r²SCAN+rVV10 run on ordered MoSe0.25Te1.75 [P3m1], -2.4% biaxial strain in the (0001) plane finished: mean atomic volume = 24.2 Å³/atom
PET-OMat-S (machine-learned potential) run on Sc3InAlN5 [R3m] finished: mean atomic volume = 11.2 Å³/atom
DFT (PBEsol) run on Pb2MoWO8 [I-4] finished: mean atomic volume = 14.8 Å³/atom
MACE-MPA-0 (machine-learned potential) run on Cu2HgAl2S5 [Cc] finished: mean atomic volume = 20.7 Å³/atom
DFT (r2SCAN) run on Cs2CaCd2S4 [C2/m] finished: mean atomic volume = 29.3 Å³/atom
CHGNet 0.3.0 (machine-learned potential) run on Sc2Ti6N [Fm-3m], +1.5% uniaxial strain along [001] finished: mean atomic volume = 17.0 Å³/atom
rev-vdW-DF2 run on As2SSe2 [R-3m], at 4 GPa finished: mean atomic volume = 20.7 Å³/atom
DFT (PBEsol) run on Ga2V [Fddd] finished: mean atomic volume = 16.5 Å³/atom
optPBE-vdW run on Al2Co3 [P4/mmm] finished: mean atomic volume = 11.6 Å³/atom
DFT (r2SCAN) run on Cd12Ta [Im-3] finished: mean atomic volume = 22.0 Å³/atom
DFT (r2SCAN) run on Ga3AlMg4Ba4 [I4mm] finished: mean atomic volume = 30.9 Å³/atom
PET-OMat-S (machine-learned potential) run on Cu2NdGeP [I4mm] finished: mean atomic volume = 16.8 Å³/atom
DFT (r2SCAN) run on dinickel germanide (Ni2Ge) [P6_3/mmc], +0.8% uniaxial strain along [11-20] finished: mean atomic volume = 11.5 Å³/atom
MACE-MPA-0 (machine-learned potential) run on NbRu2Al [P4/mmm], -1.5% biaxial strain in the (100) plane finished: mean atomic volume = 14.7 Å³/atom; vs expt.: unstrained NbRu2Al (Fm-3m): volume = 14.43 Å³/atom (diffraction)
SevenNet-0 (machine-learned potential) run on Mn3VSe6 [R-3] finished: mean atomic volume = 20.8 Å³/atom
PET-OMat-S (machine-learned potential) run on BaSr2Ag4 [Immm] finished: mean atomic volume = 31.7 Å³/atom
PET-OMat-S (machine-learned potential) run on Ga2Co2Y [I4/mmm] finished: mean atomic volume = 16.3 Å³/atom
r²SCAN+D3(BJ)-ATM run on 27H-silicon carbide [P3m1], +1% biaxial strain in the (0001) plane finished: mean atomic volume = 10.4 Å³/atom; vs expt.: unstrained SiC (24-layer polytype, R3m): volume = 10.37 Å³/atom (diffraction)
hybrid DFT (HSE06) run on MoV2Si2 [P4/mbm] finished: mean atomic volume = 13.2 Å³/atom
MS1 run on Al3LaMg4 [P4/mmm] finished: mean atomic volume = 24.2 Å³/atom
DFT (LDA) run on MnTe [P63/mmc], -1% biaxial strain in the (0001) plane finished: mean atomic volume = 21.3 Å³/atom; vs expt.: unstrained MnTe (P63/mmc): volume = 25.08 Å³/atom (diffraction)
DFT (PBEsol) run on Ag4In [R-3m] finished: mean atomic volume = 17.9 Å³/atom
r²SCAN+D3(BJ) run on NbS2 [P-6m2], at 2 GPa finished: mean atomic volume = 19.9 Å³/atom
DFT (r2SCAN) run on Ga3Co [P4_2/mnm] finished: mean atomic volume = 15.3 Å³/atom; vs expt.: volume = 15.33 Å³/atom (diffraction)